Simulation summary

InN (P-6m2, No. 187); GFN1-xTB (tight binding); cell volume per atom 15.2 Å3/atom [lab value: InN (P63mc): volume = 15.39 Å³/atom (diffraction)]
CMoNNb (P3m1, No. 156), +2.4% (0001) biaxial strain; PET-MAD-S 1.6 (machine-learned potential); cell volume per atom 11.2 Å3/atom
Sb2Zn3 (Pn-3m, No. 224), at 4.5 GPa; SevenNet-0 (machine-learned potential); cell volume per atom 24.0 Å3/atom
AlBGaN3 (P-3m1, No. 164); rVV10; cell volume per atom 13.9 Å3/atom
BaFe2P2 (I4/mmm), at 2.5 GPa; rSCAN; cell volume per atom 17.5 Å3/atom [lab value: BaFe2P2 (I4/mmm) at ambient pressure: volume = 18.35 Å³/atom (diffraction)]
Ag2Nb2O3Se3 (R3, No. 146); SevenNet-l3i5 (machine-learned potential); cell volume per atom 19.0 Å3/atom
Al2PSb (P-4m2, No. 115), +1.2% strain applied along the [100] axis; PET-OMat-S (machine-learned potential); cell volume per atom 25.3 Å3/atom
CaCu2O4Sr (I4/mmm, No. 139), +1% (001) biaxial strain; DFT (PBE); cell volume per atom 13.0 Å3/atom